{"compound": "VTaCSe₂", "space_group": "P3m1, No. 156", "method": "r2SCAN+D3(BJ)", "lattice parameter along the a axis [Å]": 3.225, "cell length c [Å]": 8.868, "density [g/cc]": 8.356, "mean nearest-neighbour distance [Å]": 2.310}
{"compound": "Nb₄VB₆", "space_group": "Cmmm, No. 65", "method": "r²SCAN", "lattice parameter along the a axis [Å]": 3.121, "b-axis length [Å]": 22.59, "cell length c [Å]": 3.262, "density [g/cc]": 7.038, "mean nearest-neighbour distance [Å]": 2.057}
{"compound": "ZrNb₄", "space_group": "C2/m, No. 12", "method": "r²SCAN", "lattice parameter along the a axis [Å]": 13.96, "b-axis length [Å]": 4.657, "cell length c [Å]": 2.933, "density [g/cc]": 8.132, "mean nearest-neighbour distance [Å]": 2.854, "∠(a, c) of the conventional cell [°]": 97.69}
{"compound": "LiScPdGe", "space_group": "F-43m, No. 216", "method": "r²SCAN", "lattice parameter along the a axis [Å]": 6.255, "density [g/cc]": 6.270, "mean nearest-neighbour distance [Å]": 2.708}
{"compound": "ZrAs₂O₆F₂", "space_group": "P-3m1, No. 164", "method": "HSE06+D3", "lattice parameter along the a axis [Å]": 5.683, "cell length c [Å]": 6.093, "density [g/cc]": 3.655, "mean nearest-neighbour distance [Å]": 1.700, "smallest first-neighbour distance of arsenic [Å]": 1.653, "largest As–ligand distance in the first coordination shell [Å]": 1.705}
{"compound": "SrCu₂O₂", "space_group": "I4₁/amd, No. 141", "system": "biaxially strained by +2% in the (001) plane", "method": "r²SCAN", "lattice parameter along the a axis [Å]": 5.565, "cell length c [Å]": 9.710, "density [g/cc]": 5.448, "mean nearest-neighbour distance [Å]": 1.959, "smallest first-neighbour distance of strontium [Å]": 2.439, "largest Sr–ligand distance in the first coordination shell [Å]": 2.783, "lab value": "unstrained SrCu2O2 (I41/amd): a = 5.469, c = 9.826 Å (powder), density = 5.54 g/cm³ (single crystal, X-ray density, X-ray diffraction)"}
{"compound": "V₃BC₃", "space_group": "Imm2, No. 44", "method": "r²SCAN", "lattice parameter along the a axis [Å]": 2.750, "b-axis length [Å]": 3.304, "cell length c [Å]": 12.28, "density [g/cc]": 5.943, "mean nearest-neighbour distance [Å]": 1.877}
{"compound": "magnesium orthotitanate", "space_group": "Imma, No. 74", "system": "biaxially strained by -0.8% in the (010) plane", "method": "HSE", "lattice parameter along the a axis [Å]": 5.825, "b-axis length [Å]": 12.10, "cell length c [Å]": 8.381, "density [g/cc]": 3.609, "mean nearest-neighbour distance [Å]": 1.892, "smallest first-neighbour distance of titanium [Å]": 1.799, "lab value": "unstrained Mg2TiO4 (cubic, Fd-3m): density = 3520 kg/m³, or 3.52 g/cm³"}
{"compound": "MnFeCoNi", "space_group": "I-4m2, No. 119", "system": "at 6 gigapascals", "method": "GGA-PBEsol", "lattice parameter along the a axis [Å]": 3.430, "cell length c [Å]": 6.874, "density [g/cc]": 9.382, "mean nearest-neighbour distance [Å]": 2.425, "smallest first-neighbour distance of manganese [Å]": 2.425, "largest Mn–ligand distance in the first coordination shell [Å]": 2.428}
{"compound": "copper(I) telluride", "space_group": "C2/m, No. 12", "method": "r2SCAN+D3(BJ)", "lattice parameter along the a axis [Å]": 7.785, "b-axis length [Å]": 3.878, "cell length c [Å]": 7.409, "density [g/cc]": 7.665, "mean nearest-neighbour distance [Å]": 2.515, "∠(a, c) of the conventional cell [°]": 99.41, "lab value": "Cu2Te (phase not stated): density = 7.27 g/cm³"}
{"compound": "HfTi₂PdNi₃P₄", "space_group": "Pm, No. 6", "system": "at 4 gigapascals", "method": "r²SCAN", "lattice parameter along the a axis [Å]": 6.100, "b-axis length [Å]": 3.596, "cell length c [Å]": 6.941, "density [g/cc]": 7.423, "mean nearest-neighbour distance [Å]": 2.323, "smallest first-neighbour distance of nickel [Å]": 2.211}
{"compound": "PbSn₂ZnTe₄", "space_group": "Pmm2, No. 25", "method": "r²SCAN", "lattice parameter along the a axis [Å]": 4.418, "b-axis length [Å]": 6.337, "cell length c [Å]": 9.137, "density [g/cc]": 6.623, "mean nearest-neighbour distance [Å]": 2.959, "smallest first-neighbour distance of tellurium [Å]": 2.649}